Computed values

At the r2SCAN meta-GGA level, ordered Ba₀.₅Sr₀.₅MnO₃ [P6̄m2, No. 187] (spins alternating (0001) planes) shows a crystal density of 5.445 g/cm3 and an average nearest-neighbor distance of 2.063 Å.

According to DFT (PBE), SiWO₅ [I4mm, No. 107] (remark: doubtful) has a CBM effective mass of 1.06 m0.

According to optB88-vdW, NbAg [Cmmm, No. 65] has a computed energy gap of 0.0 eV.

At the DFT (PBE) level, Ba₂Ru₂N₃F₃ [Fmm2, No. 42] (+0.8% uniaxial strain along [100]) shows a cell volume per atom of 20 A^3/atom.

At the PBE+D3(BJ) level, ordered MoS₀.₂₅SeTe₀.₇₅ [P3m1, No. 156] (+3% biaxial strain in the (0001) plane, other dimensions held) shows a lowest ω_opt(Γ) (< 0 if imaginary) of 16.68 cm-1.

According to MACE-MPA-0 (machine-learned potential), CdHgSSe [P3m1] has a lowest ω_opt(Γ) (< 0 if imaginary) of 30.78 cm-1.

According to DFT (PBE), gamma-Si3N4 [Fd-3m] (remark: doubtful: it includes the strain energy of another functional's geometry) has a formation energy of -1.1 eV/atom. Measurements on Si3N4 (Fd-3m) find a formation enthalpy of -776 kJ/mol (powder, oxide melt drop solution calorimetry).

At the MACE-MPA-0 (machine-learned potential) level, RuCo₆Ni [Pm, No. 6] shows a formation energy of 0.1 eV/atom.

According to PBE+D3(BJ), InVP₂Cl₂ [P6̄m2, No. 187] has a cell volume per atom of 22 A^3/atom.

According to DFT (PBEsol), ordered PbTe₀.₅S₀.₅ [P4̄m2, No. 115] (remark: without LO-TO splitting) has a highest phonon wavenumber at q = 0 (without LO–TO splitting) of 177 cm-1.

At the DFT (PBEsol) level, rutile palladium dioxide shows a DOS near E_F (about ±0.2 eV) of 0.820 states/eV per atom.

At the DFT (PBE) level, VNbS₄ [Cmmm, No. 65] (+3% biaxial strain in the (001) plane, other dimensions held) shows a net spin moment of 0.2 Bohr magnetons per atom.